In2AlGaO6 (R3, no. 146); SevenNet-l3i5 (machine-learned potential); average volume per atom 11.3 Å³/atom
InAl3Ga2N6 (P1, no. 1); PBEsol; average volume per atom 11.5 Å³/atom
NbWN2Cl2 (Cm, no. 8); LDA; average volume per atom 14.5 Å³/atom
Na2CdS2 (Ibam, no. 72); PBEsol; average volume per atom 23.2 Å³/atom
LaYCo2O6 (R32); CHGNet 0.3.0 (machine-learned potential); average volume per atom 11.4 Å³/atom
Lu2AlGaO6 (R3, no. 146); MACE-MPA-0 (machine-learned potential); average volume per atom 11.0 Å³/atom
TaNb3 (Fm-3m, no. 225); PBEsol; average volume per atom 17.5 Å³/atom
Ga2SSe (P-6m2, no. 187); PBE+D3(BJ); average volume per atom 23.0 Å³/atom
SnSi3 (P21/m, no. 11); PBEsol; average volume per atom 22.9 Å³/atom
BaPbF2ClI (Pm, no. 6); SevenNet-l3i5+D3(BJ) (machine-learned potential); average volume per atom 25.3 Å³/atom
PtPdNi2SiGe3 (Pm); MACE-MPA-0 (machine-learned potential); average volume per atom 14.8 Å³/atom
CdZnS2 (R3m, no. 160); PET-OMAD-S (machine-learned potential); average volume per atom 21.9 Å³/atom
HfTiN2Cl2 (Pmm2); PBE+D3(BJ); average volume per atom 17.8 Å³/atom
KRb3F2Cl2 (Pm, no. 6); PET-MAD-S 1.6 (machine-learned potential); average volume per atom 30.6 Å³/atom
β-iron monoboride (Pnma, no. 62); CHGNet 0.3.0 (machine-learned potential); average volume per atom 8.0 Å³/atom [measured: volume 8.23 Å³/atom (300 K, diffraction)]
Mg2Cu3Ag (R-3m, no. 166); LDA; average volume per atom 14.6 Å³/atom
RuIrCo3 (I4mm, no. 107); PBEsol; average volume per atom 11.8 Å³/atom
rock salt sodium hydride; PET-OMAD-S (machine-learned potential); average volume per atom 13.8 Å³/atom [measured: volume 14.53 Å³/atom (diffraction)]
CdMg2ZnS3Se (Cm, no. 8); PBEsol; average volume per atom 23.0 Å³/atom
CoFe (Pm-3m); PET-OMat-S (machine-learned potential); average volume per atom 11.5 Å³/atom [measured: volume 11.66 Å³/atom (diffraction)]
AlGaAs2 (P3m1, no. 156); PET-MAD-S 1.6 (machine-learned potential); average volume per atom 22.9 Å³/atom
La2AuCuSe4 (Pma2, no. 28); PBEsol; average volume per atom 23.3 Å³/atom
Sn3PbSe4 (Pm-3m, no. 221); PET-OMAD-S (machine-learned potential); average volume per atom 26.9 Å³/atom
NaLiNb2O6 (R3, no. 146); PBEsol; average volume per atom 11.3 Å³/atom